Simulation summary

Na4IrO5 (P-1, no. 2) by r2SCAN => largest sphere-integrated spin magnetisation 1.08 μB
mcconnellite (CuCrO2) by r2SCAN+U => largest sphere-integrated spin magnetisation 2.44 μB [expt.: ordered moment 2.8 μB (single crystal, for Cr, 5 K, neutron diffraction)]
Mn2RuIr6 (P-1) by r2SCAN => largest sphere-integrated spin magnetisation 3.42 μB
Mn2Pd9Ag (P4/mmm, no. 123) by r2SCAN => largest sphere-integrated spin magnetisation 4.18 μB